ordered AlP0.75As0.25 (Amm2), neutral P-site vacancy (site 1 of 4), pure-element reservoirs, 32-atom supercell by hybrid DFT (HSE06) (remark: doubtful: it includes the strain energy of another functional's geometry) → formation energy E_f 4.70 eV
TaNb2Mo7W (Cm) by DFT (r2SCAN) → cell volume per atom 16.2 Å³/atom
TaFeGe (P63mc), Nb replacing Ta, on 1 of 12 sublattice sites by DFT (r2SCAN) → lattice parameter a 4.127 Å, c-axis length 5.986 Å, doped-site bond distance d_avg, averaged over the 14 nearest neighbours 2.859 Å, change in average atomic volume 0.127 %
Sc3Ru2Pt (P-3m1), neutral Ru-on-Sc antisite (next to 4 Pt and 4 Ru), 36-atom cell, from the pure elements by DFT (LDA) (remark: doubtful: it includes the strain energy of another functional's geometry) → formation energy E_f 3.26 eV
Mg2Sc3Pd4 (P-3m1) by SevenNet-l3i5 (machine-learned potential) (remark: without LO-TO splitting) → top zone-centre optical mode 230 cm^-1
In3GaP3As (P3m1), neutral As vacancy, 32-atom cell, from the pure elements by hybrid DFT (HSE06) (remark: doubtful: it includes the strain energy of another functional's geometry) → formation energy E_f 2.46 eV
NbW4Mo (Cmm2) by SevenNet-0 (machine-learned potential) → formation energy per atom -0.07 eV atom⁻¹
Mn4Pd3Ni (Fmmm) by hybrid DFT (HSE06) → computed Eg 0.00 eV
Cr3Fe2Ir4 (Immm) by MACE-MPA-0 (machine-learned potential) (remark: not the ground state) → Debye temperature ΘD from the average sound velocity 430.5 K
BaSrRhGe (R3m), (11-20) facet, 4.3 Å thick by mBEEF (remark: doubtful) → average DOS within approximately ±0.2 eV of the Fermi level 0.814 states/eV per atom
Ti4MoIr3 (I4/mmm) by PET-OMAD-S (machine-learned potential) → cell volume per atom 14.6 Å³/atom
Ca2NiAgC (P4/mmm), neutral Ca-site vacancy, pure-element reservoirs, 30-atom supercell by DFT (r2SCAN) → formation energy E_f 2.80 eV
Hf6NiGa2 (P-62m) by vdW-DF3-opt1 → average DOS within approximately ±0.4 eV of the Fermi level 0.961 states/eV per atom
BNbO4 (F-43m) by DFT-PBEsol (remark: doubtful) → electron effective mass 2.59 m₀
YCuMo2O8 (P-1) by PET-OMat-S (machine-learned potential) → cell volume per atom 13.2 Å³/atom; vs measured: YCuMo2O8 (Pbca): volume = 14.91 Å³/atom (diffraction)
Ta2Ir2AlSb (Fdd2), neutral Ta antisite on the Al site, pure-element reservoirs, 24-atom supercell by DFT (r2SCAN) → formation energy E_f 3.26 eV
AlGeP (P3m1), (11-20) surface, 3.9 Å film by HSEsol → computed lowest direct band-gap energy E_dir 1.676 eV
Y2Sb (I4/mmm) by DFT-PBEsol → average DOS within approximately ±0.4 eV of the Fermi level 1.033 states/eV per atom
wurtzite LiBr (P63mc), (10-10) surface, 10.7 Å film by PBEsol+D3 → ionization potential 7.01 eV
La6Ga2NO (Fm-3m), neutral La interstitial, 30-atom cell by hybrid DFT (HSE06) → average DOS within approximately ±0.4 eV of the Fermi level 0.537 states/eV per atom
ordered In0.75Al0.125Ga0.125As0.25Sb0.75 (Cm) by DFT-PBEsol → density 5.474 g cm⁻³, average nearest-neighbor distance 2.691 Å, lattice parameter a 29.33 Å, lattice parameter b 4.474 Å, c-axis length 7.732 Å, conventional unit-cell parameter β 94.96 °
ZrNiSi (P4/nmm) by DFT-PBEsol → C33 308.9 GPa, C44 97.59 GPa, polycrystalline Poisson's ratio ν (Hill average) 0.262, longitudinal sound velocity vl (polycrystalline) 6.680 km s⁻¹, speed of sound (shear waves, polycrystal) 3.794 km s⁻¹, Debye temperature ΘD from the average sound velocity 511.2 K
NbS2H, Te replacing S in a sheet, on 1 of 18 sublattice sites by HSEsol → computed largest spacing between adjacent energy levels near the Fermi level 2.985 eV, computed occupied-unoccupied gap 2.985 eV
CdGa4P4S (Cm) by DFT-PBEsol → electron effective mass 0.14 m₀
BaPtBi (P63/mmc), (11-20) surface, 4.7 Å film by DFT-PBEsol → average DOS within approximately ±0.4 eV of the Fermi level 0.757 states/eV per atom
RhAgP2O8 (C2/m) by BEEF-vdW → average DOS within approximately ±0.4 eV of the Fermi level 0.511 states/eV per atom, spin polarisation near the Fermi level -6.61 %, maximum site-projected spin moment 0.224 μB
CrB-type NiB, Ga replacing Ni, on 1 of 12 sublattice sites by DFT-PBEsol → substitution energy 2.82 eV
Ti5Se4 (I4/m), Zr replacing Ti (7-fold site), on 1 of 15 sublattice sites by DFT-PBEsol → substitution energy 0.05 eV
FeCoSi (Pnma), (010) facet, 3.7 Å thick by DFT-PBEsol → surface energy per unit area 2.31 J/m²
NiC4N2H8O4 (C2/m) by SCAN+rVV10 → maximum site-projected spin moment 1.669 μB
BaAg2Te2 (Pnma), (010) facet, 6.9 Å thick by DFT (r2SCAN) → ionization potential 4.18 eV
LiNbO3-type ZnTiO3, Ag replacing Zn, dopant: Ag, 25% by DFT-PBEsol → total spin magnetic moment of the cell 1 μB, maximum site-projected spin moment 0.390 μB